Calculations on La6Si2PBr3 (space group C2/m) with r2SCAN+rVV10 yield a volume of 29.7 Å³/atom.
Calculations on EuGa2 (space group P6/mmm) with r2SCAN yield a volume of 23.8 Å³/atom. In the lab, EuGa2 (P6/mmm) shows a volume of 24.63 Å³/atom (diffraction).
With r2SCAN, we obtain for Zr5Zn (space group P4/mmm) a volume of 21.8 Å³/atom.
With r2SCAN, we obtain for ThReB4 (space group Cmmm) a volume of 11.2 Å³/atom.
With r2SCAN+rVV10, we obtain for Ca2SnAs2 (space group P4/mbm) a volume of 24.3 Å³/atom.
Calculations on NiPdAuIn (space group Pmmm) with r2SCAN yield a volume of 15.6 Å³/atom.
Calculations on YMg11Au (space group C2/m) with r2SCAN yield a volume of 22.4 Å³/atom.
Calculations on AgCuBr4 (space group C2/c) with r2SCAN+U+rVV10 yield a volume of 26.9 Å³/atom.
With r2SCAN, we obtain for Y2Te4SO14 (space group P-1) a volume of 14.4 Å³/atom.
Calculations on BaAgIn2 (space group R3m) with r2SCAN yield a volume of 31.2 Å³/atom.
Calculations on LaHfNbN3 (space group P21/m) with r2SCAN yield a volume of 13.3 Å³/atom.
Calculations on Ti2Nb2VB6 (space group Cmmm) with r2SCAN yield a volume of 10.1 Å³/atom.
Calculations on RhPt12Sn3 (space group P4/mmm) with r2SCAN yield a volume of 16.0 Å³/atom.
With r2SCAN, we obtain for Ag5Al3 (space group P-1) a volume of 16.5 Å³/atom.
Calculations on Ba3FeRu2O9 (space group P63mc) with r2SCAN+U yield a volume of 13.4 Å³/atom.
With r2SCAN, we obtain for Nb4Rh5Ir (space group P-1) a volume of 15.3 Å³/atom.